DFT results

formula  symmetry  case  theory  volume [A^3/atom]  observed
Cu₂AuI₃  #156  +2.4% strain applied along the [112̄0] axis  GGA-PBEsol  28.8  -
CaLa  #123  -  SevenNet-0 (machine-learned potential)  39.6  -
ordered Hf₀.₂₅Zr₀.₇₅O₂  #115  +1.6% equibiaxial strain in (001)  PW91  11.8  -
Sn₂CaSrO₆  #123  -  GGA-PBE  13.6  -
TaZrSe₄  #164  -  PBE+D3(BJ)  22.5  -
GaAgRe₂  #123  pressurized to 8 GPa  r2SCAN meta-GGA  14.5  -
MgSnCd₂O₄  #99  -  r2SCAN meta-GGA  14.4  -
rock salt TiC  -  -  DFT-LDA  9.7  volume = 10.13 Å³/atom (diffraction)
MgZnSn4O10  Amm2  -2% biaxial strain in the (001) plane  PET-OMat-S (machine-learned potential)  13.3  -
Ru2GeSi  P21  -  PET-OMat-S (machine-learned potential)  14.0  -
Ti₂LaLiO₆  #121  -  BLYP  11.9  -
TiSnS4  P-3m1  -  PET-OMat-S+D3(BJ) (machine-learned potential)  20.5  -
rhombohedral GeTe  -  -2.4% equibiaxial strain in (0001)  GGA-PBE  27.2  unstrained GeTe (Fm-3m): volume = 26.81 Å³/atom (diffraction)
Hf4CoSb2  I4/mcm  -  GGA-PBE  21.7  -
Sc2InAlN4  Pmmm  -0.75% biaxial strain in the (001) plane  PET-OMat-S (machine-learned potential)  11.1  -
HfGe₂SiO₈  #65  +2.4% strain applied along the [010] axis  MACE-MPA-0+D3(BJ) (machine-learned potential)  10.0  -
TaAl2  Cmmm  -  GGA-PBEsol  15.9  -
GeSi₃C₃Sn  #6  +1.5% strain applied along the [001] axis  PET-OMat-S (machine-learned potential)  14.4  -
NiPdGeSi  #31  -  TPSS  14.1  -
Ta₂ScNa₂O₈  #123  -  MACE-MPA-0 (machine-learned potential)  15.1  -
CoCuSb6  Pmn21  -  DFT-LDA  22.9  -
ordered Hf₀.₄Zr₀.₆N  #12  +1.2% equibiaxial strain in (010)  GGA-PBEsol  11.8  -
ordered GeSe₀.₂₅Te₀.₇₅  #12  -  GGA-PBEsol  24.5  -
CdGeNAs  #156  -  SevenNet-0 (machine-learned potential)  19.7  -
WC-type MoC  -  pressurized to 12 GPa  DFT-LDA  9.7  -
AuCl  #225  -  GGA-PBEsol  20.1  -
KAu3S2  C2/m  -  PET-MAD-S 1.6 (machine-learned potential)  26.7  -
NiPtCo₂Si₄  #6  -2.4% strain applied along the [010] axis  GGA-PBEsol  12.3  -
Pt3Ge2  Cmcm  -2.4% uniaxial strain along [010]  SevenNet-0 (machine-learned potential)  16.6  unstrained Pt3Ge2 (Pnma): volume = 15.83 Å³/atom (diffraction)
NbAl₂BaO₆  #155  -  MACE-MPA-0 (machine-learned potential)  11.3  -
Sb₄Se₃SI₄  #6  -1% strain applied along the [100] axis  PBE+D3(BJ)  30.1  -
Zr₂SrBaO₆  #123  +1.6% strain applied along the [001] axis  MACE-MPA-0+D3(BJ) (machine-learned potential)  15.0  -